{"compound": "TiC/HfO₂ (2.1 nm)/SiO₂ (0.5 nm) stack with 2 Ta in the cap plane, 3 vacancies in the oxygen plane and 4 vacancies in the contact plane", "method": "LDA", "threshold voltage [V]": 0.545, "log10 of the gate leakage [A/cm²]": -5.42, "channel charge [10¹²/cm²]": 2.51, "effective work function [eV]": 4.74, "work of separation [J/m²]": 11.3}
{"compound": "cubic sodium bromate (NaBrO₃)", "space_group": "#198", "method": "DFT (r2SCAN)", "net magnetic moment [μB per atom]": 0.00}
{"compound": "monoclinic MgW₂S₇ (magnesium tungsten sulfide)", "space_group": "#5", "method": "r²SCAN+rVV10", "volume [Å³ per atom]": 28.0}
{"compound": "perovskite KMgF3", "space_group": "Pm-3m", "method": "an estimate of Eu²⁺'s light (r²SCAN+U ΔSCF and a learned potential's force constants, scaled to measurement)", "estimated energy of Eu²⁺'s 5d-4f emission [eV]": 3.73}
{"compound": "Rb2SnGeO3", "space_group": "P213", "method": "DFT (r2SCAN)", "net magnetic moment [μB per atom]": 0.00}
{"compound": "tetragonal SrAu₂Si₂ (strontium gold silicide)", "space_group": "#139", "system": "(103) slab", "method": "DFT-PBE", "work function [eV]": 3.94}
{"compound": "SiO2: α-quartz with 1 N, 2 Na and 2 H added, and 1 O removed, in charge state +1, structure f29315", "method": "DFT (r2SCAN)", "energy from the start [eV]": -0.19}
{"compound": "BaNiSi", "space_group": "Pnma", "system": "(103) surface, no spin", "method": "DFT (r2SCAN)", "surface energy [J/m²]": 0.78}